DFT results

Task: estimate the GGA-PBE result for C₄Si₃Sn (space group Amm2) ([001] axis strained uniaxially by +3%).
Answer: a 3.195 Å, b-axis length 6.407 Å, lattice parameter c 9.406 Å, density 4.329 g/cm³, mean NN distance 1.934 Å and minimum first-shell distance around Si 1.861 Å

Task: estimate the r²SCAN result for Sr2OF2 (space group Cmmm).
Answer: a 3.909 Å, b-axis length 13.48 Å, lattice parameter c 3.217 Å, density 4.490 g/cm³ and mean NN distance 2.470 Å

Q: What does GGA-PBE give for MnPdGa (space group P-62m)?
A: The a is 7.317 Å and the lattice parameter c is 2.942 Å.

Task: estimate the GGA-PBEsol result for Ag₂CsI₃ (space group Cmcm).
Answer: a 11.32 Å, b-axis length 13.96 Å, lattice parameter c 5.851 Å, density 5.240 g/cm³ and mean NN distance 2.978 Å

Q: What does GGA-PBEsol give for CsCl-type InPd (under 9 GPa pressure)?
A: The a is 3.188 Å, the density is 11.34 g/cm³, the mean NN distance is 2.761 Å, the minimum first-shell distance around Pd is 2.761 Å, the maximum first-shell bond length around palladium is 2.761 Å and the volume change is -5.433 %.
Experimentally, InPd (B2, Pm-3m) at ambient pressure has a = 3.25 Å.

Q: What does GGA-PBE give for ZrTa2TiSi4 (space group Pmm2)?
A: The a is 3.641 Å, the b-axis length is 7.631 Å, the lattice parameter c is 4.666 Å, the density is 7.856 g/cm³, the mean NN distance is 2.634 Å and the minimum first-shell distance around Zr is 2.676 Å.

Task: estimate the GGA-PBEsol result for Co2Cu3Al2 (space group R3m) (+0.5% biaxial strain in the (0001) plane).
Answer: a 2.623 Å, lattice parameter c 42.55 Å, density 7.124 g/cm³, mean NN distance 2.504 Å, minimum first-shell distance around Co 2.426 Å and maximum first-shell bond length around cobalt 2.623 Å

Task: estimate the GGA-PBEsol result for KLiO₆Ta₂ (space group R32) (under 4 GPa pressure).
Answer: a 5.428 Å, lattice parameter c 13.66 Å, density 7.202 g/cm³, mean NN distance 2.049 Å, minimum first-shell distance around Ta 1.959 Å and maximum first-shell bond length around tantalum 1.991 Å

Q: What does r²SCAN give for Ba₆GeO₁₀Si (space group I4̄2m) (+0.5% (110) biaxial strain)?
A: The a is 7.309 Å, the lattice parameter c is 11.52 Å, the density is 5.856 g/cm³, the mean NN distance is 2.142 Å, the minimum first-shell distance around Si is 1.648 Å and the maximum first-shell bond length around silicon is 1.649 Å.

Q: What does GGA-PBEsol give for TiNbGe2 (space group Amm2) (+1.5% biaxial strain in the (100) plane)?
A: The a is 8.300 Å, the b-axis length is 3.106 Å, the lattice parameter c is 5.108 Å, the density is 7.214 g/cm³, the mean NN distance is 2.701 Å and the minimum first-shell distance around Ti is 2.691 Å.

Task: estimate the GGA-PBEsol result for TaTe₄ (space group P4/mcc) (-1.2% (001) biaxial strain).
Answer: a 6.410 Å, lattice parameter c 6.790 Å, density 8.231 g/cm³, mean NN distance 2.856 Å, minimum first-shell distance around Te 2.856 Å and maximum first-shell bond length around tellurium 3.249 Å
When unstrained TaTe4 (P4/mcc) is measured, a = 6.51, c = 6.81 Å (powder X-ray diffraction).

Task: estimate the GGA-PBEsol result for AlInO₃ (space group Pm3̄m).
Answer: a 3.677 Å, density 6.339 g/cm³ and mean NN distance 1.991 Å